DFT results

Q: What does rigid-ion Morse (force field) give for ordered Ge0.5Si0.5O2 in P-421m?
A: The cell volume per atom is 8.9 Å³ per atom.

Task: estimate the hybrid DFT (HSE06) result for SnTiBa2O6 in P4/mmm ((001) plane strained biaxially by +1%, remaining dimensions unchanged).
Answer: calculated minimum direct band gap 3.381 eV

Q: What does DFT-PBE give for Li2NaH3 in P-3m1 (-1% axial strain in the [11-20] direction)?
A: The cell volume per atom is 10.0 Å³ per atom.

Measurements on unstrained Al2CdS4 (I-4) find a volume of 22.82 Å³/atom (diffraction).
Q: What does DFT-PBEsol give for defect chalcopyrite Al2CdS4 in I-4 (biaxially strained by +2.4% in the (110) plane)?
A: The cell volume per atom is 22.8 Å³ per atom.

Task: estimate the PET-OMAD-S (machine-learned potential) result for ordered In0.2Ga0.8N in R3m ([11-20], [1-100] shear strain component = +1.5%).
Answer: strain energy per atom 0.824 meV per atom and tangential stress 1.439 GPa

Experimentally, SiC (P63mc) has a band gap of 3.26 eV (4H, below 5 K).
Task: estimate the hybrid DFT (HSE06) result for 4H-SiC (P63mc starting geometry (form 2)).
Answer: calculated bandgap 3.19 eV

Task: estimate the DFT-PBE result for Ga2Co2La in P4/nmm.
Answer: cell volume per atom 17.4 Å³ per atom

Q: What does HSE06@PBE give for CdZn3Se2Te2 in Pm (-1.2% biaxial strain in the (001) plane)?
A: The calculated bandgap is 1.38 eV.

Measurements on unstrained GaInO3 (β-Ga2O3 type, C2/m) find a band gap of 3.3 eV (approximate).
Task: estimate the PBE+D3(BJ) result for GaInO3 in Cm (+3% axial strain in the [010] direction).
Answer: calculated minimum direct band gap 1.317 eV

Q: What does DFT (LDA) give for CdSn2CaO4 in Pm?
A: The average of the 4 shortest interatomic distances from the Ca site is 2.228 Å.

Task: estimate the DFT (LDA) result for ordered CdSe0.5Te0.5 in P3m1.
Answer: volumetric mass density 5.946 g/cc, average distance from each atom to its closest neighbor 2.651 Å, unit-cell edge length a 4.394 Å, c 7.204 Å and average of the 4 shortest interatomic distances from the Cd site 2.697 Å

Q: What does WC give for SnPbTe2 in Pmma (remark: doubtful)?
A: The near-Fermi-level density of states (DOS, window half-width ≈ 0.2 eV) is 0.100 states/eV per atom.